First-principles data

Sr3VHO4 (space group Pmmm) (u: 5.8, double counting: following, kelvin: 600) was studied in PBEsol+DMFT at 600 K with U = 5.8 eV, where its share of the density of states projected onto magnetic ions at the poorer gap edge in dynamical mean-field theory (0 if there is no gap or a wide band sets it) equals 0.0 %.
CaMn₃CoB (space group P6/mmm) was studied in r2SCAN, where its maximum local magnetic moment equals 3.07 μB, its saturation magnetic polarisation Js equals 1.47 T, its abs((N_↑ − N_↓)/(N_↑ + N_↓)) at EF equals 13 % and its energy gain of the FM state over the most stable alternative spin configuration equals 60 meV per magnetic atom.
RbBa4Sb3O (space group I4/mcm) was studied in r2SCAN+rVV10, where its net spin moment equals 0.00 μB per atom.
LuSBr (space group Cmcm) was studied in r2SCANh, where its formation energy per atom equals -2.28 eV atom⁻¹.
In experiments on Ba0.5Sr0.5TiO3 (alloy, Pm-3m), the smallest direct gap is 3.96 eV (film, optical transmittance). ordered Ba₀.₅Sr₀.₅TiO₃ (space group Fm3̄m) was studied in HSE06, where its theoretical direct band gap equals 3.27 eV.
Within constrained RPA (on PBEsol's bands without spin), double perovskite Sr₂CuTeO₆ is found to have a partially screened Coulomb interaction U of the frontier d bands (cRPA) of 1.9 eV, a cRPA U/W ratio of the frontier d bands of 2.96 and an ion-to-ion electron-transfer cost over the orbitals' spread due to hopping of 3.06.
Within PBEsol+DMFT at 600 K, paramagnetic, Y₂CuO₄ (space group I4/mmm) (kelvin: 600) is found to have a DMFT local moment m_loc on long timescales of 0.3 μB and a max. local √⟨m_z²⟩ (DMFT) of 0.81 μB.
MgNi2O4 (space group Fd-3m) was studied in r2SCAN, where its maximum local magnetic moment equals 0.96 μB, its saturation magnetic polarisation Js equals 0.34 T, its abs((N_↑ − N_↓)/(N_↑ + N_↓)) at EF equals 100 % and its energy gain of the FM state over the most stable alternative spin configuration equals 12 meV per magnetic atom.
K₂MgBeF₆ (space group Fm3̄m) was studied in PBE, where its net spin moment equals 0.00 μB per atom.
Within the RPA on formation and cohesion (on PBEsol's orbitals), NaBaBi (space group P-62m) is found to have a compound formation energy from RPA total energies of -0.93 eV atom⁻¹ and a cohesive energy E_coh from ACFDT-RPA of 2.69 eV atom⁻¹.
Within PBEsol, BiZnF6 (space group R-3) is found to have a ρ of 4.76 g/cc and a DOS(EF) of 0.20 per eV per atom.
Within r2SCAN, RbPtCrF₆ (space group F4̄3m) is found to have a formation energy per atom of -2.35 eV atom⁻¹.